Simulation summary

Calculations on neutral hydrogen in an interstitial position in orthorhombic chromium monoboride (simulation box of 24 atoms) with DFT-LDA yield a N(E) within ~0.4 eV of E_F of 0.682 states/eV per atom.

With GGA-PBE, we obtain for metallic rhodium (Rh) [Cmcm] a N(E) within ~0.4 eV of E_F of 1.722 states/eV per atom, an intraband plasma frequency ω_p (isotropic average) of 8.126 eV and a (ρλ)_avg over directions of 3.757 10⁻¹⁶ Ω m². Experiment gives Rh (Fm-3m) a plasma energy of 4.16 eV (from infrared Drude fit, optical) and a product of resistivity and mean free path of 4.5 10⁻¹⁶ Ω m² (film, by Fuchs' model, Fuchs-Sondheimer fit of resistivity against thickness).

Calculations on a neutral vacant copper site in dicopper oxide (Cu2O) [Pn-3m] (supercell size: 24 atoms, chemical potential limit: Cu-rich) with GGA-PBEsol yield a formation energy E_f of 0.45 eV.

With PET-OMat-S (machine-learned potential), we obtain for a neutral Ti-on-Nb antisite in TiTaNbC3 [P3m1] (24-atom cell, from the pure elements) a formation energy E_f of -0.83 eV.

Calculations on the MgPdO2 (10-10) surface [R-3m] (thickness t = 3.5 Å) with r²SCAN yield a N(E) within ~0.2 eV of E_F of 0.726 states/eV per atom.

With HSE06@PBE, we obtain for a two-dimensional structure of cadmium(II) chloride (CdCl2) [R-3m] (5 ML) a calculated minimum direct band gap of 4.938 eV. As measured, bulk CdCl2 (R-3m) has a band gap of 6.4 eV (single crystal, near-normal-incidence reflectance).

With rVV10, we obtain for Nb4C3N [Pm-3m] a N(E) within ~0.4 eV of E_F of 0.432 states/eV per atom.

With PBE+D2, we obtain for the δ-Al3Ni2 (0001) surface (thickness t = 14.7 Å) an electron work function of 4.32 eV.

Calculations on C3Si7 [Imm2] with PET-OMAD-S (machine-learned potential) yield a G_H of 85.28 GPa, a Hill-averaged Young's modulus of 212.2 GPa, a highest zone-center phonon frequency of the computed cell of 829.4 1/cm, a Poisson's ratio (Voigt–Reuss–Hill average) of 0.244, a Vickers hardness (empirical model) of 12.88 GPa and a speed of sound (longitudinal, polycrystalline) of 9.397 km s⁻¹.

With GGA-PBE, we obtain for a two-dimensional structure of aluminum trifluoride (AlF3) a conduction band minimum below the vacuum level of 2.24 eV.

Calculations on the (001) surface of Ni3In2Bi2 [C2/m] (15.4 Å film) with GGA-PBEsol yield an electron work function of 4.25 eV.

With PBE+D3(BJ), we obtain for a sheet of MoSSe [P-3m1] (3 layers) a cleavage energy of 0.52 J/m^2.